Calculated properties

barium lead zirconium oxide (BaPbZr2O6) (P4/mmm, tetragonal) by PBE (remark: doubtful) → CBM effective mass 0.83 mₑ
potassium bismuth titanium oxide (KBiTi2O6) (Amm2, orthorhombic) by PBEsol (remark: doubtful) → CBM effective mass 2.63 mₑ
KCaHfNbO6 (F-43m) by PBEsol → CBM effective mass 0.49 mₑ
strontium selenide (SrSe) (Fm-3m, cubic), [001]–[110] shear strain: +3.6% by PBE+D3(BJ) (remark: doubtful) → CBM effective mass 0.37 mₑ
GaAl2B2N5 (R3m, rhombohedral) by optB88-vdW → CBM effective mass 0.42 mₑ
GeTi2O6 (C222, orthorhombic) by r²SCAN (remark: doubtful) → CBM effective mass 1.58 mₑ
Ga2SeS (P63mc), -1.5% biaxial strain in the (0001) plane, other dimensions held by PBEsol+D3(BJ) (remark: doubtful) → CBM effective mass 0.47 mₑ
pyrargyrite Ag3SbS3, under 0.5 GPa pressure by PBEsol → CBM effective mass 0.40 mₑ
LiAlO2 (P41212), -1.6% biaxial strain in the (001) plane by PBE → CBM effective mass 0.46 mₑ
ZnSiO3 (C2/m, monoclinic), +3% [010] uniaxial strain by LDA → CBM effective mass 0.34 mₑ
ordered Sc0.4In0.4Al0.2N (R3m, rhombohedral), -1.5% [0001] uniaxial strain by LAK → CBM effective mass 0.53 mₑ
indium gallium yttrium nitride (In4GaYN6) (Cm, monoclinic) by r²SCAN → CBM effective mass 0.13 mₑ
ZrGe2Si3N8 (Pm, monoclinic) by PBEsol → CBM effective mass 0.56 mₑ
indium aluminum nitride (In2AlN3) (P-3m1, trigonal), -2.4% [11-20] uniaxial strain by PBEsol → CBM effective mass 0.14 mₑ
ordered GaP0.5As0.5 (Pmn2_1, orthorhombic), (001) in-plane biaxial strain of +1% by PBEsol → CBM effective mass 0.06 mₑ
Y2ScIn3N6 (C2), +2.4% uniaxial strain along [001], other dimensions held by PBEsol → CBM effective mass 0.16 mₑ
BaSrHfGeO6 (F-43m, cubic) by PBE → CBM effective mass 0.45 mₑ
potassium magnesium antimonide (KMgSb) (P4/nmm, tetragonal), (110) in-plane biaxial strain of -3% by PBE → CBM effective mass 0.28 mₑ
Mg2NCl (R-3m), +4.5% shear strain between [11-20] and [1-100] by PBEsol → CBM effective mass 0.24 mₑ
GaAl2B2As5 (Imm2, orthorhombic) by mBJ → CBM effective mass 0.37 mₑ
BaPbHfZrO6 (Pmmm, orthorhombic), +2% [010] uniaxial strain, lateral dimensions fixed by rSCAN (remark: doubtful) → CBM effective mass 0.72 mₑ
bismuthinite (Bi2S3) (Pnma) by PBE → CBM effective mass 0.33 mₑ; vs experiment: electron mass = 0.76 m_e (polycrystal, 3.4e+19 carriers per cm³, 295 K)
Ga3ScAl2N6 (P31m), +0.5% biaxial strain in the (0001) plane by SCAN → CBM effective mass 0.24 mₑ
scandium indium aluminum nitride (ScInAlN3) (Cm, monoclinic), (001) in-plane biaxial strain of -2.4% by PBEsol → CBM effective mass 0.44 mₑ